Computed values

monoclinic C$_4$H$_3$ClN$_2$ (P2$_1$/c, No. 14) by HSE06+D3(BJ) -> calculated smallest direct gap 4.778 eV
orthorhombic Sr$_2$In$_2$Se$_5$ (Ima2, No. 46) by evGW@r2SCAN -> calculated smallest direct gap 1.113 eV
rhombohedral Pb$_2$AuO$_2$I (R$\bar{3}$m, No. 166) by HSE03 -> calculated smallest direct gap 2.514 eV
zinc-blende cadmium sulfide, uniaxially strained by +3% along [110] by DFT-HSE06 -> calculated smallest direct gap 1.998 eV, hole mass (harmonic mean over directions) 0.410 m_e, energy relative to the unstrained cell 3.681 meV/atom, uniaxial stress, positive in tension 1.546 GPa; vs measured: unstrained CdS (P63mc): hole mass 0.81 m_e (300 K); unstrained CdS (zincblende, F-43m): band gap 2.4 eV (300 K, direct)
tetragonal BaCdSbF (P4/nmm, No. 129) by HSE06@PBE -> calculated smallest direct gap 0.842 eV
monoclinic RbTlIn$_2$ICl$_3$ (Pm, No. 6) by HSE12 -> calculated smallest direct gap 2.977 eV
hexagonal strontium nickelate (SrNiO$_3$) (P6$_3$mc, No. 186), (11$\bar{2}$0) plane strained biaxially by -2.25% by DFT-HSE06 -> calculated smallest direct gap 3.175 eV, energy relative to the unstrained cell 8.699 meV/atom, mean in-plane stress, positive in tension -4.941 GPa
Sn2TiGe3Se12 (P1), on the lattice of Sn2SiGe3Se12 by DFT-HSE06 -> calculated smallest direct gap 1.859 eV
orthorhombic nitrosyl chloride (NOCl) (Pnma, No. 62), pressurized to 4 GPa by r2SCANh -> calculated smallest direct gap 2.671 eV
CaAl2Bi2 (P63/mmc) by DFT-HSE06 -> calculated smallest direct gap 0.153 eV, shear modulus (Hill average) 26.59 GPa, Young's modulus (Hill average) 66.08 GPa, elastic constant C11 82.28 GPa, elastic constant C12 26.00 GPa, elastic constant C13 24.26 GPa
tetragonal ordered Hf$_{0.5}$Ti$_{0.5}$O$_2$ (I$\bar{4}$m2, No. 119) by evGW@r2SCAN -> calculated smallest direct gap 5.300 eV
rhombohedral TiSHCl (R3m, No. 160) by mBJ -> calculated smallest direct gap 1.875 eV
tetragonal lead tungstate by DFT-HSE06 -> calculated smallest direct gap 4.637 eV; vs measured: optical gap 4.3 eV (exciton peak from polarized reflectivity)
Sr3SiO (Imma) by r2SCANh -> calculated smallest direct gap 0.751 eV; vs measured: Sr3SiO (Pnma): band gap 0.84 eV (powder, diffuse reflectance)
rhombohedral Mg$_2$Pb$_3$SSe$_4$ (R3m, No. 160) by vdW-DF-C09 -> calculated smallest direct gap 0.969 eV
tetragonal carbon dioxide (CO$_2$) (P4$_2$/mnm, No. 136), pressurized to 2 GPa by GW (G0W0@r2SCAN) -> calculated smallest direct gap 11.29 eV
chalcopyrite AgAlS2 (I-42d), at 3 GPa by DFT-HSE06 -> calculated smallest direct gap 3.308 eV; vs measured: AgAlS2 (chalcopyrite, I-42d) at ambient pressure: band gap 3.13 eV
trigonal ScInPbBr$_6$ (P312, No. 149) by DSH -> calculated smallest direct gap 4.351 eV
Be3HgSe4 (P-43m) by HLE17 -> calculated smallest direct gap 2.360 eV
CsKTi2O12I2 (C2), +2.4% biaxial strain in the (001) plane, other dimensions held by GW (G0W0@PBE) -> calculated smallest direct gap 4.179 eV
TlInB2O6 (R-3), -2% biaxial strain in the (11-20) plane by DFT-PBEsol -> calculated smallest direct gap 2.409 eV
monoclinic LuWN$_3$ (C2/m, No. 12) by DFT-HSE06 -> calculated smallest direct gap 1.546 eV
tetragonal ordered Hf$_{0.25}$Zr$_{0.75}$O$_2$ (P422, No. 89) by MS-B86bl -> calculated smallest direct gap 4.177 eV
orthorhombic BeHg$_3$SeTe$_3$ (Amm2, No. 38), pressurized to 3 GPa by MS2 (remark: doubtful: the gap is so narrow that the bands may be crossed or inverted) -> calculated smallest direct gap 0.080 eV
orthorhombic ordered In$_{0.75}$Al$_{0.25}$P$_{0.5}$Sb$_{0.5}$ (Amm2, No. 38), [100] axis strained by +2%, remaining dimensions unchanged by PBE0 (remark: doubtful: the run may have ended in a false, metastable or unconverged electronic or spin state) -> calculated smallest direct gap 0.241 eV
orthorhombic CaGa$_2$Se$_2$Te$_2$ (Cccm, No. 66), (001) plane strained biaxially by +3.6% by B3LYP -> calculated smallest direct gap 2.206 eV
AsSBr (P-1) by HSE06+D3(BJ) (remark: doubtful: the cells may differ in a second way, such as a distortion that only some of them made, so their differences needn't come from the stated change) -> calculated smallest direct gap 2.175 eV
WMo2S2Se2Te2 (P3m1), -2% biaxial strain in the (0001) plane by r2SCAN+D3(BJ) (remark: doubtful: the gap is so narrow that the bands may be crossed or inverted) -> calculated smallest direct gap 0.514 eV
orthorhombic ordered Mg$_{0.25}$Hg$_{0.75}$S$_{0.5}$Se$_{0.5}$ (Fmm2, No. 42) by DFT (LDA) (remark: doubtful: the gap is so narrow that the bands may be crossed or inverted) -> calculated smallest direct gap 0.021 eV
cubic ordered CdS$_{0.25}$Te$_{0.75}$ (P$\bar{4}$3m, No. 215), fixed Hg$_4$STe$_3$ cell by DFT-r2SCAN -> calculated smallest direct gap 0.976 eV
trigonal ordered HfSnS$_{2.5}$Se$_{1.5}$ (P3m1, No. 156) by r2SCAN+D3(BJ) -> calculated smallest direct gap 1.661 eV
trigonal LaBiO$_3$ (P$\bar{3}$m1, No. 164) by DFT-r2SCAN -> calculated smallest direct gap 2.952 eV